DFT results

| Formula | Symmetry | Case | Method | Theoretical minimum direct energy gap [eV] | experimental value |
|---|---|---|---|---|---|
| ordered PbS₀.₅Se₀.₅ | P4/nmm | +0.75% shear, axes [100] and [001] | HSE06 | 0.854 | unstrained PbS0.5Se0.5 (alloy, Fm-3m): band gap = 0.33 eV (300 K) |
| SrAl₂ZrO₆ | Imm2 | +1.6% biaxial strain in (001), no Poisson relaxation | HSE06@PBE | 5.489 | - |